{"compound": "W2As3", "space_group": "C2/m", "method": "r2SCAN", "cell volume per atom [A^3/atom]": 17.5}
{"compound": "Cu2ZnSiTe2Se2", "space_group": "C2", "method": "r²SCAN+rVV10", "cell volume per atom [A^3/atom]": 23.4}
{"compound": "Hf4Co2In4Sn", "space_group": "P2/m", "method": "r2SCAN", "cell volume per atom [A^3/atom]": 19.9}
{"compound": "MnGaAl3", "space_group": "Imma", "method": "r2SCAN", "cell volume per atom [A^3/atom]": 15.8}
{"compound": "RbLiHgS2", "space_group": "I-4m2", "method": "r2SCAN", "cell volume per atom [A^3/atom]": 24.4}
{"compound": "ludwigite-type Cu2FeO2(BO3)", "method": "HSE06", "cell volume per atom [A^3/atom]": 9.8}
{"compound": "KCu2TaSe4", "space_group": "Ama2", "method": "r²SCANh", "cell volume per atom [A^3/atom]": 26.3, "measured": "volume 25.52 Å³/atom (diffraction)"}
{"compound": "MnAs2O4", "space_group": "P42/mbc", "method": "r²SCAN+U", "cell volume per atom [A^3/atom]": 15.2}
{"compound": "NaAsTe2", "space_group": "C2/c", "method": "r²SCAN+rVV10", "cell volume per atom [A^3/atom]": 30.4}
{"compound": "CdInSbTe", "space_group": "R3m", "method": "r²SCAN+rVV10", "cell volume per atom [A^3/atom]": 34.7}
{"compound": "K2AuBi", "space_group": "Cmcm", "method": "r2SCAN", "cell volume per atom [A^3/atom]": 35.4}
{"compound": "La2PtSi3", "space_group": "P6/mmm", "method": "r2SCAN", "cell volume per atom [A^3/atom]": 22.0}
{"compound": "LaNd3O6", "space_group": "R-3", "method": "HSE06", "cell volume per atom [A^3/atom]": 17.5}
{"compound": "Ho2PdO4", "space_group": "Cmce", "method": "r²SCAN+rVV10", "cell volume per atom [A^3/atom]": 12.8}
{"compound": "La4Cu2O", "space_group": "I4/mmm", "method": "r2SCAN", "cell volume per atom [A^3/atom]": 25.6}
{"compound": "ZrMnAl", "space_group": "Amm2", "method": "r2SCAN", "cell volume per atom [A^3/atom]": 17.3}
{"compound": "ZrTiMo", "space_group": "Imma", "method": "r2SCAN", "cell volume per atom [A^3/atom]": 18.5}
{"compound": "Ti3C2 MXene", "space_group": "P63/mmc", "method": "r2SCAN", "cell volume per atom [A^3/atom]": 12.3}
{"compound": "chalcopyrite cadmium tin phosphide", "method": "r²SCAN+rVV10", "cell volume per atom [A^3/atom]": 25.2}
{"compound": "Bi4As2Se3", "space_group": "P-3m1", "method": "optB86b-vdW", "cell volume per atom [A^3/atom]": 28.0}
{"compound": "YAgTe2", "space_group": "P-421m", "method": "r²SCAN+rVV10", "cell volume per atom [A^3/atom]": 29.3}
{"compound": "Ni2TiO4 (nickel orthotitanate)", "space_group": "Fd-3m", "method": "r2SCAN", "cell volume per atom [A^3/atom]": 10.3}
{"compound": "ordered Hg0.2Cd0.8Te", "space_group": "I-4", "method": "r²SCAN+rVV10", "cell volume per atom [A^3/atom]": 34.6}
{"compound": "Mg2PdAg", "space_group": "P4/mmm", "method": "r2SCAN", "cell volume per atom [A^3/atom]": 16.9}